Crystal & Space group & Case & experiment & Functional & Remark & Result \\
\hline
Be1 S4 Zn3 & P-43m, #215 & - & - & PET-MAD-S 1.6 (machine-learned potential) & - & Poisson's ratio (Hill average) 0.273; longitudinal speed of sound in a polycrystal 5.971 km/s; transverse speed of sound in a polycrystal 3.338 km/s; elastic Debye temperature 420.8 K \\
GaAl2N3 & I-4m2 & neutral N vacancy (next to 4 Al), 54-atom cell & GaAl2N3 (alloy, P63mc): band gap 4.87 eV (film, optical transmittance and reflectance) & hybrid DFT (HSE06) & - & calculated widest gap near the Fermi level 2.957 eV; calculated gap between filled and empty levels 0.000 eV; net spin moment of the cell 1 μB; largest spin moment on one atom 0.028 μB \\
Al1 Cu2 Nb1 Rh2 Ti2 & Pmm2, #25 & - & - & DFT (r2SCAN) & - & mean distance from Nb to its 4 nearest neighbours 2.634 Å \\
Ge7Si & P-4m2 & neutral Si interstitial, 32-atom cell & - & DFT (r2SCAN) & - & calculated widest gap near the Fermi level 0.280 eV; calculated gap between filled and empty levels 0.000 eV \\
Rh1 Ru1 Ti1 Zn1 & P4mm, #99 & - & - & DFT (PBEsol) & - & elastic constant C13 159.7 GPa; elastic constant C33 310.1 GPa; elastic constant C44 84.56 GPa; Poisson's ratio (Hill average) 0.319; longitudinal speed of sound in a polycrystal 5.884 km/s; transverse speed of sound in a polycrystal 3.033 km/s \\
Ba2PtInO6 & Fm-3m & P substituting for O, 1 in 24 & - & hybrid DFT (HSE06) & doubtful: it includes the strain energy of another functional's geometry & substitution energy 4.07 eV \\
Mn1 O6 Sc2 Ti1 & R3, #146 & vanadium on the Ti site, on 1 of 4 sublattice sites & - & DFT (PBEsol) & doubtful & calculated widest gap near the Fermi level 0.430 eV \\
Mg1 Pd1 Rh1 Sc1 & F-43m, #216 & (1 1 0)-oriented surface, d_slab = 6.7 Å & - & DFT (PBEsol) & - & work function 4.08 eV \\
Au2 Sn3 & R-3c, #167 & (10-11)-oriented surface, d_slab = 11.7 Å & - & r²SCAN+SOC & - & work function 4.51 eV \\
Co1 Fe1 Mn2 & Pmm2, #25 & Re_Mn center (next to 2 Co, 4 Fe and 6 Mn), on 1 of 16 sublattice sites & - & hybrid DFT (HSE06) & doubtful: it includes the strain energy of another functional's geometry & substitution energy -1.99 eV \\
NbMoO4 & I-4m2 & (100) surface, 6.0 Å film & - & DFT (r2SCAN) & - & surface energy 1.36 J/m2 \\
1T-palladium ditelluride & - & Zr_Pd center, on 1 of 9 sublattice sites & - & HSE12 & - & density of states within about 0.4 eV of the Fermi level 0.339 states/eV per atom \\
Nb4ZnSi & P4/mcc & neutral Si vacancy, 24-atom cell, from the pure elements & - & PET-OMAD-S (machine-learned potential) & - & defect formation energy 3.36 eV \\
S1 Sn1 Te1 & C2, #5 & H_i⁰ center, 24-atom cell, μ_i = μ_i(pure element) & - & r²SCAN+SOC & doubtful: it includes the strain energy of another functional's geometry & defect formation energy 0.12 eV \\
Br6 Pb1 Rb1 Tl1 & P312, #149 & - & - & PBEsol+D3(BJ) & - & calculated band gap 1.35 eV \\
C3 Cr2 N3 Ti4 & P3m1, #156 & - & - & DFT (r2SCAN) & - & density of states within about 0.4 eV of the Fermi level 0.267 states/eV per atom; spin polarisation near the Fermi level 11.07 %; largest spin moment on one atom 2.591 μB \\
Cu1 Mg4 Zn1 & - & film with its surfaces parallel to the (100) planes, thickness t ≈ 13 Å & - & DFT (LDA) & - & density of states within about 0.2 eV of the Fermi level 0.394 states/eV per atom \\
LaRuGe3 & I4mm & - & - & BLYP & doubtful: it includes the strain energy of another functional's geometry & energy of formation -0.48 eV/atom \\
scheelite-type CaMoO4 & I41/a & N substituting for O, 12.5% N & undoped CaMoO4 (I41/a): band gap 4.76 eV (single crystal, optical absorption edge) & B3LYP & doubtful & calculated widest gap near the Fermi level 2.192 eV \\
O9 Sr3 Ta2 Ti1 & P-3m1, #164 & N_O center (next to 2 Ta), 11.1% N substitution & - & PBEsol+DMFT & - & largest lasting moment of a d shell in the paramagnet 0.205 μB; largest instantaneous moment of a d shell 1.263 μB \\
Fe3 Ir3 Ni1 & Cmcm, #63 & - & - & PBEsol+DMFT & not the ground state & largest lasting moment of a d shell in the paramagnet 1.904 μB; largest instantaneous moment of a d shell 2.388 μB \\
Hg1 Pb3 Te4 & Pm-3m, #221 & - & - & DFT (r2SCAN) & - & volume 33.4 Å³/atom \\
Ga1 In1 S1 Te1 & Ima2, #46 & - & - & MACE-MPA-0 (machine-learned potential) & - & highest zone-centre vibration of the computed cell 316.7 cm⁻¹ \\
As1 Cu1 Ga2 Te2 & - & film with its surfaces parallel to the (100) planes, slab thickness of about 10 Å, indexed in the ordered cell, As atoms nearest the surface replaced with Sb & - & HISS & - & ionization energy 4.57 eV \\
Ni1 Pt1 W1 & I4mm, #107 & (1 1 0)-oriented surface, d_slab = 7.7 Å & - & vdW-DF-C09 & - & density of states within about 0.2 eV of the Fermi level 1.014 states/eV per atom \\
Y2HfN3 & P-3m1 & - & - & TM & doubtful: it includes the strain energy of another functional's geometry & energy of formation -1.89 eV/atom \\
Ca1 La1 S2 & P4/mmm, #123 & (1 1 0)-oriented surface, d_slab = 8.6 Å & - & DFT (PBEsol) & - & surface energy 0.58 J/m2 \\
Co1 Fe3 Ni3 & R3m, #160 & - & - & DFT (PBEsol) & - & lowest optical phonon at the zone centre (negative if imaginary) 31.25 cm⁻¹ \\
AlAsO4 (aluminum arsenate) & P2_1, #4 & - & - & AM05 & doubtful & hole mass (harmonic mean over directions) 3.382 m_e \\
Sn2 V1 & I4/mcm, #140 & (1 0 0)-oriented surface, d_slab = 10.0 Å & - & BEEF-vdW & - & work function 4.60 eV \\
Cd1 Hg1 S1 Te1 & I2_12_12_1, #24 & Bi_Hg center, on 1 of 8 sublattice sites & - & PET-OMat-S (machine-learned potential) & - & substitution energy 0.33 eV \\
CuSiO3 (copper metasilicate) & Pmma, #51 & Cl_O center (2-fold site), on 1 of 18 sublattice sites & undoped CuSiO3 (dehydrated dioptase, R-3): band gap 3.52 eV (powder, 300 K, UV-VIS reflectance) & r²SCAN+rVV10 & not the ground state & calculated widest gap near the Fermi level 1.161 eV; calculated gap between filled and empty levels 0.000 eV \\